PdPt5Ge3 [#38], at 12 GPa by DFT (PBE) => mean density of states in a window of roughly ±0.2 eV centred on EF 0.212 states/eV per atom
ReSSe [P-3m1], +2% biaxial strain in the (0001) plane by PBE+D3(BJ) => mean density of states in a window of roughly ±0.2 eV centred on EF 0.652 states/eV per atom, E_strained − E_unstrained 3.294 meV/atom, mean in-plane stress σ∥ (positive = tensile) 1.621 GPa
vanadium ditelluride (VTe2), freestanding sheet by DFT (LDA) (remark: doubtful) => mean density of states in a window of roughly ±0.2 eV centred on EF 0.902 states/eV per atom, spin polarization near EF -10.39 %
AgLi5AlSn [#160], -2.4% uniaxial strain along [0001], other dimensions held by revPBE+D3(BJ) => mean density of states in a window of roughly ±0.2 eV centred on EF 0.310 states/eV per atom
L10 NiFe [P4/mmm] by DFT (PBEsol) => mean density of states in a window of roughly ±0.2 eV centred on EF 0.633 states/eV per atom, average Fermi velocity 4.637 10⁵ m/s, spin polarization near EF -48.93 %, highest spin moment of any atom 2.684 μB [measured: NiFe (alloy, Fm-3m): ordered moment = 2.6 μB (for Fe, neutron diffuse scattering)]
Ni4Sn3Si [#6], -1.5% biaxial strain in the (010) plane by WC => mean density of states in a window of roughly ±0.2 eV centred on EF 0.317 states/eV per atom
hcp tin [#194] by DFT (LDA) => mean density of states in a window of roughly ±0.2 eV centred on EF 0.489 states/eV per atom, average Fermi velocity 13.32 10⁵ m/s, energy per atom referenced to the I4/mmm structure 3.14 meV/atom
FePt2Ni [#10] by DFT (PBEsol) => mean density of states in a window of roughly ±0.2 eV centred on EF 0.954 states/eV per atom, average Fermi velocity 3.438 10⁵ m/s, spin polarization near EF -60.20 %, highest spin moment of any atom 2.980 μB, directionally averaged bare plasma frequency 6.231 eV, product of resistivity and electron mean free path, averaged over directions 7.262 10⁻¹⁶ Ω m²
NiPdSi [#216], on the lattice of PtPdSi by WC => mean density of states in a window of roughly ±0.2 eV centred on EF 0.724 states/eV per atom, average Fermi velocity 4.545 10⁵ m/s, highest spin moment of any atom 0.000 μB
Li2InSb [P4/mmm], +1.6% biaxial strain in the (001) plane by DFT (LDA) => mean density of states in a window of roughly ±0.2 eV centred on EF 0.300 states/eV per atom
fcc nickel, started as Fmmm by DFT (PBE) => mean density of states in a window of roughly ±0.2 eV centred on EF 1.694 states/eV per atom, average Fermi velocity 2.796 10⁵ m/s, spin polarization near EF -79.90 %, shear modulus (VRH average) 94.54 GPa, VRH Young's modulus 244.4 GPa, elastic constant C11 275.0 GPa [measured: shear modulus = 79 GPa (fcc, polycrystal), Young's modulus = 207 GPa (bulk), C11 = 246.5 GPa (single crystal, 293 K, adiabatic)]
Fe2STe, sheet by revPBE (remark: doubtful: a missing or small moment may come from starting with too little spin, or none) => mean density of states in a window of roughly ±0.2 eV centred on EF 0.718 states/eV per atom
ZrWN2 [#25], on the lattice of VWN2 by DFT (PBE) => mean density of states in a window of roughly ±0.2 eV centred on EF 0.081 states/eV per atom
ZrRuGe2Si2 [#5] by DFT (PBE) (remark: doubtful) => mean density of states in a window of roughly ±0.2 eV centred on EF 0.286 states/eV per atom
lithium gallium telluride (LiGaTe2), freestanding sheet by PW91 (remark: doubtful) => mean density of states in a window of roughly ±0.2 eV centred on EF 0.296 states/eV per atom
ZrTiN2 [#166], +3% biaxial strain in the (0001) plane by DFT (r2SCAN) => mean density of states in a window of roughly ±0.2 eV centred on EF 0.368 states/eV per atom
Ga2InN3 [#164], on the lattice of Sc2InN3 by DFT (LDA) (remark: doubtful) => mean density of states in a window of roughly ±0.2 eV centred on EF 0.080 states/eV per atom
HfZrCrN3 [#156] by DFT (LDA) => mean density of states in a window of roughly ±0.2 eV centred on EF 0.344 states/eV per atom, spin polarization near EF -0.97 %, highest spin moment of any atom 1.970 μB
MnCo3 [#123], +2% biaxial strain in the (001) plane by DFT (PBE) => mean density of states in a window of roughly ±0.2 eV centred on EF 1.070 states/eV per atom, average Fermi velocity 2.007 10⁵ m/s, spin polarization near EF -62.09 %, highest spin moment of any atom 3.157 μB, E_strained − E_unstrained 5.137 meV/atom, mean in-plane stress σ∥ (positive = tensile) 3.590 GPa [measured: unstrained Co0.75Mn0.25 (alloy, Fm-3m): ordered moment = 0.6 μB (for Co, average moment)]
CaZrNi4Ge4 [#12], -1% biaxial strain in the (100) plane by DFT (PBEsol) => mean density of states in a window of roughly ±0.2 eV centred on EF 0.735 states/eV per atom, E_strained − E_unstrained 1.556 meV/atom, mean in-plane stress σ∥ (positive = tensile) -1.445 GPa
WP [P-6m2], at 10 GPa by DFT (r2SCAN) => mean density of states in a window of roughly ±0.2 eV centred on EF 0.356 states/eV per atom, average Fermi velocity 7.108 10⁵ m/s
VSiC2 [P63mc] by DFT (PBEsol) => mean density of states in a window of roughly ±0.2 eV centred on EF 0.537 states/eV per atom
Sn2PBr [Amm2], at 1.5 GPa by rVV10 (remark: doubtful) => mean density of states in a window of roughly ±0.2 eV centred on EF 0.061 states/eV per atom
CaHgGeSb2 [#187], -2.4% biaxial strain in the (0001) plane by DFT (PBEsol) => mean density of states in a window of roughly ±0.2 eV centred on EF 0.484 states/eV per atom